{"formula": "ZnSiN2", "sg": "R-3m", "case": "+1.5% uniaxial strain along [0001], other dimensions held", "xc": "TASK", "computed bandgap [eV]": 3.67}
{"formula": "trigonal SnTe2", "sg": "P-3m1, trigonal", "xc": "rVV10", "volume [Å³ per atom]": 32.9}
{"formula": "orthorhombic LaScO3", "sg": "Pnma", "case": "+1.2% uniaxial strain along [010]", "xc": "PBEsol", "computed minimum vertical band gap [eV]": 3.929, "lab value": "unstrained LaScO3 (Pnma): band gap 6.0 eV (onset of optical conductivity)"}
{"formula": "tetragonal AlCu", "sg": "P4/mmm, tetragonal", "xc": "HSE06", "remark": "without LO-TO splitting", "ω_max(Γ) [cm⁻¹]": 245}
{"formula": "hexagonal B4CaSc", "sg": "P6/mmm, hexagonal", "xc": "PBEsol", "room-temperature resistivity [uOhm cm]": 17.5}
{"formula": "Cs2CaTeS", "sg": "Ima2", "xc": "r²SCAN+D3(BJ)-ATM", "hole effective mass (harmonic mean over directions) [m_e]": 1.144, "highest Γ-point phonon frequency of the simulation cell [cm⁻¹]": 295.7}
{"formula": "Pt3TeS2Se3", "sg": "Cm", "case": "-2% uniaxial strain along [010]", "xc": "rVV10", "electronic density of states near the Fermi level (within about 0.2 eV) [states/eV per atom]": 0.198, "energy relative to the unstrained structure [meV per atom]": 2.920, "uniaxial stress (+ tensile, − compressive) [GPa]": -2.180}
{"formula": "hexagonal CuScSi", "sg": "P6_3/mmc, hexagonal", "case": "+1.6% biaxial strain in the (0001) plane", "xc": "r2SCAN", "volume [Å³ per atom]": 16.1}
{"formula": "tetragonal ordered Cd0.25Zn0.75O", "sg": "P-4m2, tetragonal", "xc": "PBEsol", "VRH shear modulus G [GPa]": 29.91, "E_Hill [GPa]": 83.56, "elastic modulus C11 [GPa]": 192.7, "elastic modulus C12 [GPa]": 84.22, "elastic modulus C13 [GPa]": 126.0}
{"formula": "cubic Nb6NiPt", "sg": "Pm-3, cubic", "xc": "PET-OMat-S (machine-learned potential)", "volume [Å³ per atom]": 17.1}
{"formula": "Rb2GeF4Br2", "sg": "I4/mmm", "xc": "r2SCAN", "remark": "without LO-TO splitting", "ω_max(Γ) [cm⁻¹]": 582}
{"formula": "monoclinic ordered Pb2CdSe1.5S0.5Te", "sg": "Cm, monoclinic", "xc": "MACE-MPA-0 (machine-learned potential)", "formation energy [eV atom⁻¹]": -0.48}
{"formula": "orthorhombic AlO8ScTa2", "sg": "Cmmm, orthorhombic", "xc": "HSE06", "cell parameter a [Å]": 6.466, "b-axis lattice constant [Å]": 6.717, "lattice constant c [Å]": 6.119, "ρ [g cm⁻³]": 7.021, "average nearest-neighbor distance ⟨d_NN⟩ [Å]": 1.957}
{"formula": "rhombohedral ordered Cd0.2Zn0.8S0.6Te0.4", "sg": "R3m, rhombohedral", "case": "at 1 GPa", "xc": "HSE06", "computed minimum vertical band gap [eV]": 1.308}
{"formula": "Sc2S2Te", "sg": "Immm", "case": "+1.5% biaxial strain in the (100) plane", "xc": "HSE06", "computed bandgap [eV]": 1.54}
{"formula": "ε-NTi2", "case": "-2% biaxial strain in the (110) plane", "xc": "GFN1-xTB (tight binding)", "energy relative to the unstrained structure [meV per atom]": 5.936, "direction-averaged in-plane stress σ_ip (positive for tension) [GPa]": -3.900}
{"formula": "rhombohedral SbTeY2", "sg": "R-3m, rhombohedral", "xc": "optB88-vdW", "computed bandgap [eV]": 0.00}
{"formula": "chalcopyrite AlCuS2", "sg": "I-42d, tetragonal", "case": "at 4 GPa", "xc": "PBEsol", "cell parameter a [Å]": 5.184, "lattice constant c [Å]": 10.34, "ρ [g cm⁻³]": 3.698, "average nearest-neighbor distance ⟨d_NN⟩ [Å]": 2.241, "d_min(Al–first shell) [Å]": 2.240, "maximum distance from Al to its first-shell neighbors [Å]": 2.240, "lab value": "AlCuS2 (chalcopyrite, I-42d) at ambient pressure: a = 5.32, c = 10.43 Å (298 K), density 3.47 g/cm³"}
{"formula": "tetragonal CaGe2Pd2", "sg": "I4/mmm, tetragonal", "xc": "r2SCAN", "volume [Å³ per atom]": 18.7}
{"formula": "ZrWCoSi2", "sg": "I-4m2", "case": "+1.5% biaxial strain in the (110) plane", "xc": "HSE06", "remark": "doubtful; without LO-TO splitting", "ω_max(Γ) [cm⁻¹]": 486}
{"formula": "tetragonal Ag2BeSe4Ti", "sg": "I-4, tetragonal", "case": "at 3 GPa", "xc": "r2SCAN", "remark": "without LO-TO splitting", "ω_max(Γ) [cm⁻¹]": 474}
{"formula": "rhombohedral ordered Ga0.75Al0.25P0.5As0.5", "sg": "R3m, rhombohedral", "case": "+3% biaxial strain in the (11-20) plane", "xc": "HSE06", "computed minimum vertical band gap [eV]": 1.486}
{"formula": "cubic In2Rh", "sg": "Fm-3m, cubic", "xc": "r²SCAN-L", "formation energy [eV atom⁻¹]": -0.35}
{"formula": "rock-salt GaTe", "sg": "Fm-3m, cubic", "xc": "r2SCAN", "ρ [g cm⁻³]": 6.519, "average nearest-neighbor distance ⟨d_NN⟩ [Å]": 2.929, "cell parameter a [Å]": 5.858, "average distance from the Ga site to its 6 nearest neighbors [Å]": 2.929, "lab value": "GaTe (monoclinic, C2/m): density 5.44 g/cm³"}
{"formula": "GaSb", "xc": "HSE06", "volume [Å³ per atom]": 28.9}
{"formula": "rhombohedral GeLu2MgO6", "sg": "R3, rhombohedral", "case": "+2.4% biaxial strain in the (0001) plane", "xc": "r2SCAN", "volume [Å³ per atom]": 11.4}
{"formula": "AuSI", "sg": "P-1", "xc": "rVV10", "remark": "doubtful: it relaxed to a cell whose proportions differ from the given one's by over 8%", "volume [Å³ per atom]": 29.1}
{"formula": "orthorhombic AgSn", "sg": "Amm2, orthorhombic", "xc": "PBEsol+D3(BJ)", "electronic density of states near the Fermi level (within about 0.2 eV) [states/eV per atom]": 0.337}
{"formula": "orthorhombic HfO8SiTi2", "sg": "Imm2, orthorhombic", "case": "on the lattice of HfTi2GeO8", "xc": "HSE06", "computed minimum vertical band gap [eV]": 3.347}
{"formula": "CoCuPt8", "sg": "Cmmm", "xc": "MACE-MPA-0 (machine-learned potential)", "v_t (polycrystal) [km/s]": 1.908, "Debye temperature from elastic constants [K]": 260.1}
{"formula": "inverse Heusler CoSiTi2", "xc": "LDA", "formation energy [eV atom⁻¹]": -0.41}
{"formula": "A15 Mo3Si", "case": "on the lattice of Ti3Si", "xc": "LDA", "electronic density of states near the Fermi level (within about 0.2 eV) [states/eV per atom]": 0.498}